First-principles data

With vdW-DF-cx, we obtain for rhombohedral Br2 La1 (R3m) a cell volume per atom of 32.8 Å³/atom. Experimentally, Br2 La1 (P63/mmc) has a volume of 33.71 Å³/atom (diffraction).
Calculations on NbRuNiAl (I-4m2) (at 8 GPa) with r2SCAN yield a cell volume per atom of 13.5 Å³/atom.
Calculations on tetragonal Al4 As2 N1 P1 (P4̄2m) with r2SCAN yield a cell volume per atom of 18.4 Å³/atom.
Calculations on tetragonal Pd1 Ta1 (P4/nmm) with EAM (force field) (remark: doubtful: it relaxed to a cell whose proportions differ from the given one's by over 8%) yield a cell volume per atom of 17.1 Å³/atom.
Calculations on chalcopyrite CuGaTe₂ with HSE06 yield a cell volume per atom of 27.6 Å³/atom.
With LDA, we obtain for cubic Cu6 Se8 Sn1 W1 (F4̄3m) a cell volume per atom of 21.2 Å³/atom.
Calculations on monoclinic Hf2 W1 (C2/m) with HSE06 yield a cell volume per atom of 20.1 Å³/atom.
With LDA, we obtain for TlVOBr3Cl (P1) a cell volume per atom of 22.5 Å³/atom.
With r2SCAN, we obtain for rhombohedral Ge4 Sn1 (R3m) (at a pressure of 1.5 GPa) a cell volume per atom of 24.7 Å³/atom.
Calculations on tetragonal Ga1 In1 Te4 Zn1 (I4̄) with HSE06 yield a cell volume per atom of 32.5 Å³/atom.
With LDA, we obtain for ZrAl (P4/mmm) a cell volume per atom of 18.3 Å³/atom.
Calculations on orthorhombic C1 Si1 (Imm2) (-1.5% (001) biaxial strain) with LDA yield a cell volume per atom of 10.9 Å³/atom. As measured, unstrained C1 Si1 (24-layer polytype, R3m) has a volume of 10.37 Å³/atom (diffraction).
With MACE-MPA-0 (machine-learned potential), we obtain for tetragonal Cs1 Na1 Se1 (P4/nmm) a cell volume per atom of 34.4 Å³/atom. In experiments on Cs1 Na1 Se1 (P4/nmm), the volume is 33.56 Å³/atom (diffraction).
Calculations on L12 TiCo₃ (Pm3̄m) (+2.4% (110) biaxial strain) with r2SCAN (remark: doubtful) yield a cell volume per atom of 11.9 Å³/atom. In experiments on unstrained TiCo3 (Pm-3m), the volume is 11.38 Å³/atom (diffraction).
With PET-OMat-S (machine-learned potential), we obtain for half-Heusler NbIrGe (F-43m) a cell volume per atom of 18.3 Å³/atom. As measured, NbIrGe (Pnma) has a volume of 15.52 Å³/atom (diffraction).
Calculations on ReO3-type CaZrF₆ with PBEsol yield a cell volume per atom of 19.3 Å³/atom.
With r2SCAN, we obtain for monoclinic Cd1 Se3 Te1 Zn3 (Pm) a cell volume per atom of 25.6 Å³/atom.
With r2SCAN+D3(BJ), we obtain for tetragonal Cl4 Cs2 O2 Ru1 (I4/mmm) a cell volume per atom of 28.1 Å³/atom.
Calculations on RbMgAgTe2 (I-4m2) (-0.5% uniaxial strain along [001]) with PBEsol yield a cell volume per atom of 30.7 Å³/atom.
Calculations on tetragonal Hf1 In3 Zr2 (P4/mmm) with HSE06 yield a cell volume per atom of 21.7 Å³/atom.
Calculations on In4AsSb3 (R3m) with HSE06 yield a cell volume per atom of 33.4 Å³/atom.
With LDA, we obtain for inverse perovskite Ca₃SnO a cell volume per atom of 20.9 Å³/atom. Measurements on it find a volume of 22.59 Å³/atom (diffraction).
With LDA, we obtain for rock-salt NaCl (Fm-3m) a cell volume per atom of 20.4 Å³/atom. As measured, it has a volume of 22.42 Å³/atom (295 K, diffraction).
Calculations on 3C-GeC with PBEsol yield a cell volume per atom of 11.9 Å³/atom.
Calculations on tetragonal Cd1 Pb1 Se2 (P4/nmm) with PBEsol yield a cell volume per atom of 25.5 Å³/atom.
Calculations on tetragonal Ag1 Mg1 Si2 Sr1 (I4̄m2) with r2SCAN+D3(BJ)-ATM yield a cell volume per atom of 20.7 Å³/atom.
With HSE06+D3(BJ), we obtain for Mo3WS4Se4 (P1) a cell volume per atom of 17.8 Å³/atom.
With PET-OMAD-S (machine-learned potential), we obtain for In4Ga3P7 (R3m) a cell volume per atom of 23.1 Å³/atom.
Calculations on V3TiC4 (Cmmm) with vdW-DF3-opt1 yield a cell volume per atom of 9.1 Å³/atom.
With TPSS, we obtain for monoclinic As2 Mg1 P2 (P2₁/c) a cell volume per atom of 21.8 Å³/atom.
With AM05, we obtain for rhombohedral F3 Na3 O3 W1 (R3) a cell volume per atom of 13.9 Å³/atom.
With r2SCAN, we obtain for hexagonal Sb1 Sc1 (P6₃/mmc) (at a pressure of 1 GPa) a cell volume per atom of 25.6 Å³/atom. In the lab, Sb1 Sc1 (Fm-3m) at ambient pressure shows a volume of 25.14 Å³/atom (diffraction).